First-principles data

In-doped layered hexagonal Al₀.₈₃Sc₀.₁₇N (4.17% of cation sites, layers held flat), stress-free, one quasi-random Al38Sc8In2N48 cell by DFT (PBEsol) (remark: not checked against measurements) => lattice constant a 3.385 angstrom, c-axis length 4.255 angstrom
wurtzite-type Al₀.₆₇Sc₀.₃₃N with boron substituted on 8.33% of the cation sites, (0001) film at -3% biaxial strain, one quasi-random Al28Sc16B4N48 cell by DFT-LDA (remark: not checked against measurements) => lattice constant a 3.132 angstrom, c-axis length 5.032 angstrom
ZrO₂ (polar orthorhombic Pca2₁) doped with Fe on 18.8% of the cation sublattice and charge-balanced by vacancies on 4.69% of O sites, stress-free, one quasi-random Zr26Fe6O61 cell by r2SCAN meta-GGA (remark: not checked against measurements) => lattice constant a 5.268 angstrom, b 5.038 angstrom, c-axis length 5.084 angstrom
polar Pca2₁ phase of Hf₀.₂₅Zr₀.₇₅O₂ with 6.25 cat.% Ce, stress-free, one quasi-random Zr23Hf7Ce2O64 cell by DFT (PBEsol) => lattice constant a 5.268 angstrom, b 5.070 angstrom, c-axis length 5.091 angstrom
zinc blende Al0.75Sc0.25N with Ca on 2.08% of the cation sites and Hf on 2.08% of the cation sites, stress-free, one quasi-random Al34Sc12HfCaN48 cell by r2SCAN+rVV10 (remark: not checked against measurements) => lattice constant a 4.519 angstrom
zinc blende ZnO with Ca on 50% of the cation sites, stress-free, one quasi-random Zn24Ca24O48 cell by DFT (PBEsol) (remark: not checked against measurements) => lattice constant a 4.841 angstrom
wurtzite-type Al₀.₆₇Sc₀.₃₃N with gallium substituted on 16.7% of the cation sites, stress-free, one quasi-random Al24Sc16Ga8N48 cell by r2SCAN+rVV10 => lattice constant a 3.270 angstrom, c-axis length 5.049 angstrom
CaZn₂ in P6₃/mmc, no. 194 by r2SCAN meta-GGA => a 5.542 angstrom, unit cell dimension c 8.789 angstrom
anatase-type TiO₂ with Ge occupying 4 of the Ti sites in 8 formula units, one quasi-random cell, stress-free, space group P2221, the ideal anatase cell's axes a ≤ b by r2SCAN+rVV10 (remark: not checked against measurements) => a 3.724 angstrom, lattice constant b 3.724 angstrom, cell length c 9.403 angstrom, formula-unit volume 32.61 Å^3
rutile TiO₂, (111) film clamped to the lattice of WO2, space group C2/c, the ideal rutile cell's axes a ≤ b by DFT-LDA (remark: not checked against measurements) => a 4.716 angstrom, lattice constant b 4.716 angstrom, cell length c 2.895 angstrom, formula-unit volume 32.11 Å^3, largest departure of a unit-cell angle from 90° 3.5 deg
polar Pca2₁ orthorhombic HfO₂, (001) film at 0% biaxial strain by DFT (PBEsol) (remark: not checked against measurements) => lattice constant a 5.228 angstrom, b 5.018 angstrom, c-axis length 5.041 angstrom
layered hexagonal ZnO co-doped with 4.17 cat% Li and 4.17 cat% Ga, held flat, stress-free, one quasi-random Zn44Li2Ga2O48 cell by r2SCAN meta-GGA (remark: not checked against measurements) => lattice constant a 3.412 angstrom, c-axis length 4.456 angstrom
Ruddlesden-Popper Sr4Ti3O10, (001) film at -2% biaxial strain, space group Cmce, the ideal Ruddlesden-Popper cell's axes a ≤ b by DFT (PBEsol) (remark: not checked against measurements) => a 3.809 angstrom, lattice constant b 3.809 angstrom, cell length c 28.484 angstrom, formula-unit volume 206.61 Å^3, mean metal–anion–metal bridging angle between octahedra 171.0 deg
zincblende Ga₀.₇₅Sc₀.₂₅N with 2.08% Y cation substitution, stress-free, one quasi-random Ga35Sc12YN48 cell by r2SCAN+rVV10 (remark: not checked against measurements) => lattice constant a 4.599 angstrom
Y-doped ferroelectric ZrO₂ (Pca21, 12.5% cation substitution, 3.12% of O sites vacant for charge compensation) with dopants filling adjacent (001) cation planes one after another, stress-free, Zr28Y4O62 cell by HSE06 hybrid DFT (remark: not checked against measurements; the polar phase is strongly distorted) => lattice constant a 5.234 angstrom, b 5.108 angstrom, c-axis length 5.138 angstrom
wurtzite Al₀.₆₇Sc₀.₃₃N with Hf on 2.08% of the cation sites and C on 2.08% of the anion sites, stress-free, one quasi-random Al31Sc16HfCN47 cell by r2SCAN meta-GGA (remark: not checked against measurements) => lattice constant a 3.285 angstrom, c-axis length 4.991 angstrom
NaCl-type Al₀.₆₇Sc₀.₃₃N with calcium substituting for 6.25% of the cations and charge-balancing vacancies at 2.08% of the nitrogen positions, stress-free, one quasi-random Al29Sc16Ca3N47 cell by r2SCAN+rVV10 (remark: not checked against measurements) => lattice constant a 4.272 angstrom
Al₂Ba₃Sn₂ in Immm, no. 71, axes a < b < c by r2SCAN meta-GGA => a 4.614 angstrom, lattice constant b 5.286 angstrom, unit cell dimension c 20.720 angstrom; vs expt.: a = 4.594, b = 5.23, c = 20.634 Å (diffraction, on the paper's own axes)
indium-doped wurtzite AlN (8.33% of cation sites) with dopants filling consecutive basal planes in turn, stress-free, Al44In4N48 cell by r2SCAN meta-GGA (remark: not checked against measurements) => lattice constant a 3.141 angstrom, c-axis length 5.052 angstrom
Hf-substituted perovskite BaTiO₃ (6 Hf on Ti sites per 8 formula units), one quasi-random cell, stress-free, space group P4mm, pseudocubic axes a ≤ b ≤ c by r2SCAN+rVV10 (remark: not checked against measurements) => a 4.115 angstrom, lattice constant b 4.115 angstrom, cell length c 4.156 angstrom, formula-unit volume 70.38 Å^3, mean metal–anion–metal bridging angle between octahedra 178.0 deg
wurtzite Al0.67Sc0.33N with Gd on 2.08% of the cation sites, stress-free, one quasi-random Al31Sc16GdN48 cell by r2SCAN meta-GGA (remark: not checked against measurements) => lattice constant a 3.280 angstrom, c-axis length 5.024 angstrom
wurtzite AlN with Zn on 4.17% of the cation sites and Zr on 4.17% of the cation sites, stress-free, one quasi-random Al44Zn2Zr2N48 cell by HSE06 hybrid DFT (remark: not checked against measurements) => lattice constant a 3.135 angstrom, c-axis length 4.991 angstrom
yttrium- and cerium-doped Pca2_1 Hf₀.₅Zr₀.₅O₂ with the two dopants on 6.25% and 3.12% of the cation sites respectively and 1.56% of the O sites vacant for charge compensation, stress-free, one quasi-random Zr15Hf14Y2CeO63 cell by HSE06 hybrid DFT (remark: not checked against measurements) => lattice constant a 5.272 angstrom, b 5.075 angstrom, c-axis length 5.111 angstrom
wurtzite-type Zn₀.₆₇Mg₀.₃₃O containing Hf at 2.08% of cation sites and charge-balancing cation vacancies at 2.08% of cation sites, stress-free, one quasi-random Zn30Mg16HfO48 cell by DFT-LDA (remark: not checked against measurements) => lattice constant a 3.231 angstrom, c-axis length 5.042 angstrom
wurtzite-type GaN with magnesium substituted on 25% and zirconium on 25% of the cation sites, stress-free, one quasi-random Ga24Mg12Zr12N48 cell by r2SCAN+rVV10 (remark: not checked against measurements) => lattice constant a 3.353 angstrom, c-axis length 5.178 angstrom
Pca2₁ HfO₂ with Gd on 3.12% and Nb on 3.12% of the cation sites, stress-free, one quasi-random Hf30GdNbO64 cell by DFT-LDA (remark: not checked against measurements) => lattice constant a 5.189 angstrom, b 4.986 angstrom, c-axis length 5.006 angstrom
B₃Re₇ in P6₃mc, no. 186 by r2SCAN meta-GGA => a 7.500 angstrom, unit cell dimension c 4.889 angstrom; vs expt.: a = 7.504 Å (hexagonal)
polar orthorhombic (Pca21) ZrO2 with N on 3.12% of the anion sites and compensating vacancies on 1.56% of the O sites, (001) film at 0% biaxial strain, Zr32O61N2 cell by r2SCAN meta-GGA (remark: not checked against measurements) => lattice constant a 5.281 angstrom, b 5.075 angstrom, c-axis length 5.115 angstrom
anatase cell of 8 TiO₂ units in which beryllium replaces 1 of the titanium atoms and fluorine replaces 2 of the oxygen atoms, lowest arrangement found, stress-free, space group P1, the ideal anatase cell's axes a ≤ b by DFT (PBEsol) (remark: not checked against measurements) => a 3.737 angstrom, lattice constant b 3.820 angstrom, cell length c 9.492 angstrom, formula-unit volume 33.87 Å^3, largest departure of a unit-cell angle from 90° 0.7 deg
rock salt Al0.83Sc0.17N with Y on 8.33% of the cation sites, stress-free, one quasi-random Al36Sc8Y4N48 cell by DFT (PBEsol) (remark: not checked against measurements) => lattice constant a 4.219 angstrom
Cu2ZrIn in Fm-3m by DFT (PBEsol) => a 6.343 angstrom; vs expt.: a = 6.37 Å (diffraction)
anatase TiO₂ supercell of 16 formula units with 2 Ti replaced by La and 1 O vacancy, lowest arrangement found, stress-free, space group Pm, the ideal anatase cell's axes a ≤ b by DFT-LDA (remark: not checked against measurements; the anatase cell is partly reconstructed; functionals give different space groups) => a 3.747 angstrom, lattice constant b 3.799 angstrom, cell length c 9.661 angstrom, formula-unit volume 34.37 Å^3, largest departure of a unit-cell angle from 90° 1.3 deg